DFT results

Calculations on CaIrB in P-6m2 with r2SCAN (remark: doubtful) yield a ħω_p,c of 2.687 eV.

With r2SCAN+rVV10, we obtain for delafossite PdCoO2 in R-3m (remark: doubtful) a ħω_p,c of 0.255 eV. As measured, it has a plasma energy of 0.285 eV (along c, at room temperature, from a fit to reflectance spectra, on a single crystal).

With r2SCAN, we obtain for IrPdO2 in R-3m (remark: doubtful: two programs disagree under PBEsol) a ħω_p,c of 0.583 eV and a ρ_0λ along c of 680.9 10⁻¹⁶ Ω m².

With r2SCAN, we obtain for BaLaAg2Sb2 in P-3m1 (constrained to the BaLaPd2Sb2 lattice) (remark: doubtful: two programs disagree under PBEsol) a ħω_p,c of 0.483 eV and a ρ_0λ along c of 553.9 10⁻¹⁶ Ω m².

Calculations on MgTi2Mo in P4/mmm with r2SCAN (remark: doubtful) yield a ħω_p,c of 3.085 eV.

With r2SCAN, we obtain for Mg3Zr in P4/mmm (remark: doubtful) a ħω_p,c of 2.949 eV.

With PBEsol, we obtain for ordered ScTe0.5Se0.5 in P-6m2 a ħω_p,c of 3.242 eV, a bulk resistivity × MFP, directional mean of 20.03 10⁻¹⁶ Ω m², a (ρλ)_ab of 22.89 10⁻¹⁶ Ω m², a ρ_0λ along c of 16.04 10⁻¹⁶ Ω m², a relative energy vs. the P63/mmc polymorph of 77.07 meV/atom and a Poisson's ratio (Voigt–Reuss–Hill average) of 0.262.

With PBEsol, we obtain for ordered W0.5Mo0.5Pt in I4/mmm a ħω_p,c of 5.364 eV, a bulk resistivity × MFP, directional mean of 10.37 10⁻¹⁶ Ω m², a (ρλ)_ab of 11.04 10⁻¹⁶ Ω m², a ρ_0λ along c of 9.242 10⁻¹⁶ Ω m², a relative energy vs. the Pmm2 polymorph of 63.76 meV/atom and a Poisson's ratio (Voigt–Reuss–Hill average) of 0.280.